Computed values

Calculations on tetragonal Co4AgRu5 in No. 123 (+2% uniaxial strain along [100], other dimensions held) with r2SCAN yield a mean density of states in a window of roughly ±0.2 eV centred on EF of 1.247 states/eV per atom, a spin polarisation of the electronic states near the Fermi level of -1.17 % and a largest on-site spin moment of 1.560 Bohr magnetons.
Calculations on cubic TiVFeCo in No. 216 (+0.8% biaxial strain in the (001) plane) with PBEsol yield a mean density of states in a window of roughly ±0.2 eV centred on EF of 0.965 states/eV per atom, an average Fermi velocity of 2.322 10⁵ m/s, a spin polarisation of the electronic states near the Fermi level of 58.21 %, a largest on-site spin moment of 1.039 Bohr magnetons, a strain energy of 1.071 meV atom⁻¹ and a mean biaxial stress (tension positive) of 2.196 GPa.
With PBEsol, we obtain for tetragonal Ag4Ge in No. 125 (remark: doubtful) a mean density of states in a window of roughly ±0.2 eV centred on EF of 0.311 states/eV per atom.
Calculations on monoclinic Au3AgSn3 in No. 8 (-1% biaxial strain in the (100) plane) with PBEsol yield a mean density of states in a window of roughly ±0.2 eV centred on EF of 0.361 states/eV per atom, a strain energy of 1.245 meV atom⁻¹ and a mean biaxial stress (tension positive) of -0.895 GPa.
Calculations on CrWN2 in Pmm2 (+1.6% biaxial strain in the (001) plane) with AM05 yield a mean density of states in a window of roughly ±0.2 eV centred on EF of 0.662 states/eV per atom and an average Fermi velocity of 3.241 10⁵ m/s.
With r2SCAN, we obtain for rhombohedral TaNbRuCo3 in No. 160 (+1.6% biaxial strain in the (11-20) plane) a mean density of states in a window of roughly ±0.2 eV centred on EF of 0.934 states/eV per atom, a spin polarisation of the electronic states near the Fermi level of -3.73 % and a largest on-site spin moment of 1.562 Bohr magnetons.
With r²SCAN+SOC, we obtain for PdAg2Zn2 in R-3m a mean density of states in a window of roughly ±0.2 eV centred on EF of 0.228 states/eV per atom.
Calculations on tetragonal Ru3Mo3Ni2 in No. 99 with r2SCAN yield a mean density of states in a window of roughly ±0.2 eV centred on EF of 0.712 states/eV per atom, a GH of 126.5 GPa, a Hill-averaged Young's modulus of 328.2 GPa, an elastic tensor component C11 of 373.2 GPa, an elastic tensor component C12 of 219.1 GPa and an elastic tensor component C13 of 210.4 GPa.
Calculations on cubic TaCuAgAl in No. 216 with r2SCAN (remark: doubtful) yield a mean density of states in a window of roughly ±0.2 eV centred on EF of 0.617 states/eV per atom and an average Fermi velocity of 3.608 10⁵ m/s.
Calculations on V2Cr3 in I4/mmm with LAK yield a mean density of states in a window of roughly ±0.2 eV centred on EF of 0.665 states/eV per atom.
Calculations on Zr4TaN4 in I4/m (+2% biaxial strain in the (001) plane) with PBEsol yield a mean density of states in a window of roughly ±0.2 eV centred on EF of 0.359 states/eV per atom, a strain energy of 17.69 meV atom⁻¹ and a mean biaxial stress (tension positive) of 10.78 GPa.
With AM05, we obtain for orthorhombic ZrNbVN3 in No. 44 a mean density of states in a window of roughly ±0.2 eV centred on EF of 0.563 states/eV per atom, a spin polarisation of the electronic states near the Fermi level of 16.78 % and a largest on-site spin moment of 0.607 Bohr magnetons.
With r²SCAN+rVV10, we obtain for Bi2Te3-type In2Te3 in R-3m (+2.25% uniaxial strain along [11-20]) a mean density of states in a window of roughly ±0.2 eV centred on EF of 0.229 states/eV per atom.
Calculations on tetragonal HfNbMn2 in No. 123 with PBEsol yield a mean density of states in a window of roughly ±0.2 eV centred on EF of 0.800 states/eV per atom, an average Fermi velocity of 3.661 10⁵ m/s, a spin polarisation of the electronic states near the Fermi level of -14.17 % and a largest on-site spin moment of 0.261 Bohr magnetons.
Calculations on cubic MgHf3C in No. 221 with PBEsol yield a mean density of states in a window of roughly ±0.2 eV centred on EF of 0.435 states/eV per atom, a GH of 98.86 GPa, a Hill-averaged Young's modulus of 240.6 GPa, an elastic tensor component C11 of 306.9 GPa, an elastic tensor component C12 of 58.99 GPa and an elastic tensor component C44 of 84.95 GPa.
With r2SCAN, we obtain for tetragonal Ti7Ru in No. 139 a mean density of states in a window of roughly ±0.2 eV centred on EF of 1.567 states/eV per atom.
Calculations on TiZrTaSe6 in P3m1 with rev-vdW-DF2 yield a mean density of states in a window of roughly ±0.2 eV centred on EF of 0.395 states/eV per atom.
Calculations on HfZrTaS6 in R3 (on the lattice of HfZrTaSe6) with rev-vdW-DF2 yield a mean density of states in a window of roughly ±0.2 eV centred on EF of 0.504 states/eV per atom.
As measured, unstrained FeAl (Pm-3m) has an ordered moment of 0 μB (for Fe). Calculations on cubic iron monoaluminide (FeAl) in No. 221 (+1% uniaxial strain along [110]) with r²SCAN+SOC yield a mean density of states in a window of roughly ±0.2 eV centred on EF of 1.052 states/eV per atom, a largest on-site spin moment of 0.883 Bohr magnetons and a max. abs. orbital moment on a single atom of 0.048 Bohr magnetons.
With LDA, we obtain for monoclinic CoAgInSb in No. 10 a mean density of states in a window of roughly ±0.2 eV centred on EF of 0.626 states/eV per atom.
With MS2, we obtain for hexagonal AgNiS2 in No. 194 a mean density of states in a window of roughly ±0.2 eV centred on EF of 0.621 states/eV per atom.
With r²SCAN+SOC, we obtain for tetragonal MgVIr4Ga2 in No. 123 a mean density of states in a window of roughly ±0.2 eV centred on EF of 0.434 states/eV per atom, a largest on-site spin moment of 1.076 Bohr magnetons and a max. abs. orbital moment on a single atom of 0.015 Bohr magnetons.
With r2SCAN, we obtain for tetragonal Eu2Au4AgSn3 in No. 115 a mean density of states in a window of roughly ±0.2 eV centred on EF of 0.863 states/eV per atom, a spin polarisation of the electronic states near the Fermi level of 61.29 % and a largest on-site spin moment of 6.521 Bohr magnetons.
With v2-sregTM, we obtain for WCo3 in Pm-3n (no spin) a mean density of states in a window of roughly ±0.2 eV centred on EF of 2.166 states/eV per atom.